DFT results

DFT (PBEsol) predicts that tetragonal HfVCN (P4/mmm, No. 123) (at the lattice parameters of TiHfCN) (remark: doubtful) has a maximum spin magnetic moment on a single atom of 0.037 μB.

HSEsol gives a 2D slab of CrAsSe4 (in-plane ε_xx = ε_yy = -1.5%) (remark: doubtful: the k-mesh, or the interpolation on it, may be too coarse) a maximum spin magnetic moment on a single atom of 2.949 μB.

r2SCAN+rVV10 predicts that monoclinic manganese phosphorus trisulfide (C2/m, No. 12) (uniaxial strain ∥ [010]: +2.25%) has a maximum spin magnetic moment on a single atom of 4.386 μB, an energy relative to the unstrained structure of 3.048 meV per atom and a uniaxial stress (+ tensile, − compressive) of 2.115 GPa. Experiment gives unstrained MnPS3 (monoclinic layered, antiferromagnetic, C2/m) an ordered moment of 4.43 μB (for Mn, neutron powder diffraction).

PBE+U predicts that Co2InVO6 (Cmcm) has a maximum spin magnetic moment on a single atom of 2.710 μB.

DFT (PBEsol) gives monoclinic sodium ferrite (C2/m, No. 12) a maximum spin magnetic moment on a single atom of 3.589 μB. As measured, NaFeO2 (β, Pna21) has an ordered moment of 4.2 μB (for Fe, 290 K).

r2SCAN+rVV10 gives monoclinic Co3Li4OF8 (Cm, No. 8) (biaxial ε_∥ = +2%, (100) plane) a maximum spin magnetic moment on a single atom of 2.631 μB.

DFT (r2SCAN) predicts that MnCoV4O8 (I-4) has a maximum spin magnetic moment on a single atom of 4.410 μB.

DFT (PBE) gives MgCdCo4O6 (P3m1) (+2.25% biaxial strain in the (0001) plane) a maximum spin magnetic moment on a single atom of 2.557 μB, an energy relative to the unstrained structure of 6.580 meV per atom and a mean in-plane stress σ_∥ (positive = tensile) of 3.635 GPa.

DFT (PBE) predicts that rhombohedral manganese selenide (R-3m, No. 166) (biaxial ε_∥ = +2%, (0001) plane) has a maximum spin magnetic moment on a single atom of 4.080 μB, an energy relative to the unstrained structure of 4.881 meV per atom and a mean in-plane stress σ_∥ (positive = tensile) of 2.216 GPa.

DFT (r2SCAN) gives NaMnZn2F7 (Imma) a maximum spin magnetic moment on a single atom of 4.650 μB.

DFT (PBEsol) gives trigonal neodymium oxyselenide (P-3m1, No. 164) (remark: not the ground state) a maximum spin magnetic moment on a single atom of 2.874 μB.

DFT (PBE) predicts that hexagonal Ni6ScSi6 (P6/mmm, No. 191) has a maximum spin magnetic moment on a single atom of 0.000 μB.